{"compound": "trigonal Cu2AlCrO4", "space_group": "P-3m1", "method": "HSE", "calculated band gap [eV]": 3.5, "observed": "Cu2AlCrO4 (alloy, R-3m): smallest direct gap = 3.17 eV (film, transmittance)"}
{"compound": "tetragonal SrVO3", "space_group": "I4/mcm", "method": "HSE", "calculated band gap [eV]": 1.5}
{"compound": "ludwigite-type MgFe2O2(BO3)", "method": "HSE", "calculated band gap [eV]": 1.7}
{"compound": "trigonal KGaGeO4", "space_group": "P31c", "method": "r²SCAN", "calculated band gap [eV]": 3.9}
{"compound": "Li4CoTiO6", "space_group": "C2", "method": "HSE", "calculated band gap [eV]": 3.0}
{"compound": "monoclinic Tl2NbBr6", "space_group": "P21/c", "method": "HSE", "calculated band gap [eV]": 1.2}
{"compound": "Na3PuTi2Te6", "space_group": "C2/m", "method": "HSE", "calculated band gap [eV]": 0.9}
{"compound": "monoclinic Na2TlCrCl8", "space_group": "P2/m", "method": "HSE", "calculated band gap [eV]": 2.4}